Simulation summary

bcc Fe was studied in PBE, where its net magnetic moment equals 2.1 μB/atom. As measured, it has a saturation moment per atom of 2.219 μB (bcc, extrapolated to 0 K).

Within PBEsol, ordered Sn$_{0.25}$Si$_{0.75}$ (P3m1) (1 GPa) is found to have a lattice constant a of 3.997 Å, a lattice constant c of 6.644 Å, a density of 3.666 g/cm³, a mean distance to the nearest neighbour of 2.408 Å, a shortest distance from Sn to its first shell of neighbours of 2.514 Å and a longest distance from Sn to its first shell of neighbours of 2.584 Å.

Within LDA, Mo2 Nb1 Se8 W1 (Pmm2) is found to have a density of states within about 0.4 eV of the Fermi level of 0.337 states/eV per atom.

Within mBJ, Al1 N2 Y1 (R3m) is found to have a calculated band gap of 3.0 eV.

Within CHGNet 0.3.0 (machine-learned potential), body-centered cubic W is found to have a volume of 16 Å³/atom. In the lab, W (Im-3m) shows a volume of 15.85 Å³/atom (diffraction).

TiSnS3Se (P3m1) was studied in LDA, where its elastic constant C44 equals 13.44 GPa and its Poisson's ratio (Hill average) equals 0.236.

O6 Sb1 Sn2 V1 (Pmm2) was studied in PET-OMat-S (machine-learned potential), where its volume equals 15 Å³/atom.

chalcopyrite ZnSiAs$_{2}$ (-1% (100) biaxial strain) was studied in PBEsol (remark: doubtful), where its strain normal to the (100) plane equals 0.962 %.

SiGe (P63/mmc) was studied in optB86b-vdW (remark: doubtful), where its mean Fermi velocity equals 10.93 10⁵ m/s.

Nb1 Zn2 Zr1 (Amm2) was studied in PET-OMat-S (machine-learned potential) (remark: without LO-TO splitting), where its highest zone-center phonon frequency equals 248 cm-1.

ordered Ti$_{0.5}$Hf$_{0.5}$O$_{2}$ (F-43m) was studied in LDA, where its static dielectric constant equals 5. When Ti0.5Hf0.5O2 (phase not stated) is measured, the static permittivity is 34.6 (ceramic, furnace-cooled (low) form).

Within PBE, Co1 Fe2 (Fmmm) (-3% biaxial (001) strain at constant perpendicular cell length) is found to have a net magnetic moment of 2.2 μB/atom.

Within SCAN, ordered Sn$_{0.5}$Si$_{0.25}$Ge$_{0.25}$Te$_{2}$ (Imm2) is found to have a density of states within about 0.4 eV of the Fermi level of 0.501 states/eV per atom.

Within PBE, Al2 Ga1 (I4/mmm) (remark: doubtful: the k-mesh, or the interpolation on it, may be too coarse) is found to have a density of states within about 0.2 eV of the Fermi level of 0.348 states/eV per atom and a mean Fermi velocity of 13.27 10⁵ m/s.

BaCa2As2 (P-3m1) was studied in LDA, where its formation energy equals -1.2 eV/atom.

Within PBEsol, Au2 Li4 Pb1 Sn1 (R3m) is found to have a formation energy of -0.5 eV/atom.

Within SevenNet-0 (machine-learned potential), Au2 Co1 Cu1 (C2/m) (+1% (100) biaxial strain) is found to have an energy relative to the unstrained cell of 1.801 meV/atom and a mean in-plane stress, positive in tension of 1.818 GPa.

Within r2SCAN, F4 K1 Sc1 (I-4m2) is found to have a mean electron effective mass of 2.83 m_e.

ordered AlTe$_{0.5}$Se$_{0.5}$ (R3m) (shear strain of +1.5% between the [11-20] and [0001] directions) was studied in PBE+D3(BJ), where its energy relative to the unstrained cell equals 0.179 meV/atom and its shear stress equals 0.142 GPa.

Within PBE, O3 Pb1 Ti1 (R3m) (at the lattice parameters of BaTiO$_{3}$) is found to have an elastic constant C11 of 177.9 GPa, an elastic constant C12 of 52.65 GPa, an elastic constant C13 of 12.47 GPa, an elastic constant C33 of 123.6 GPa and an elastic constant C44 of -69.24 GPa.

Ge2 Ni3 Pt1 Si2 (Pm) was studied in MACE-MPA-0 (machine-learned potential), where its volume equals 14 Å³/atom.

Within SevenNet-l3i5+D3(BJ) (machine-learned potential), β-Sn$_{3}$N$_{4}$ (P6$_{3}$/m) (+1.5% strain applied along the [0001] axis) is found to have a volume of 17 Å³/atom.

gamma-Na$_{2}$Ti$_{3}$Cl$_{8}$ was studied in r2SCAN, where its lattice constant a equals 6.891 Å, its lattice constant c equals 20.31 Å, its density equals 2.822 g/cm³ and its mean distance to the nearest neighbour equals 2.516 Å. As measured, it has a = 6.991, c = 20.311 Å (diffraction).

Within PET-MAD-S 1.6 (machine-learned potential), N2 Ta1 Zr1 (P-6m2) is found to have a bulk modulus of 235 GPa.

Within revPBE, TiTaSi2 (P-6m2) (+2.4% uniaxial strain along [001]) is found to have a density of states within about 0.2 eV of the Fermi level of 0.463 states/eV per atom and a mean Fermi velocity of 5.998 10⁵ m/s.

ordered InTe$_{0.25}$Se$_{0.5}$S$_{0.25}$ (P3m1) was studied in LDA, where its volume equals 28 Å³/atom.

Within PBE+D4, hexagonal GaS is found to have a volume of 21 Å³/atom. Measurements on it find a volume of 21.57 Å³/atom (diffraction).

Within MACE-MPA-0 (machine-learned potential), Ta4WC5 (R-3m) is found to have a formation energy of -0.5 eV/atom.

Within SevenNet-l3i5+D3(BJ) (machine-learned potential), 1T-HfS2 (P-3m1) is found to have a bulk modulus of 46 GPa. Measurements on it find a bulk modulus of 31.9 GPa.

rock-salt NiO (+2% (001) biaxial strain) was studied in PBEsol (remark: not the ground state), where its volume equals 9 Å³/atom. Experimentally, unstrained NiO (Fm-3m) has a volume of 9.11 Å³/atom (diffraction).

B2 HfRu (Pm-3m) was studied in PW91, where its density of states within about 0.2 eV of the Fermi level equals 0.224 states/eV per atom.

Within PBE+U, Cr1 F1 O3 S1 (Pnma) is found to have a net magnetic moment of 0.0 μB/atom.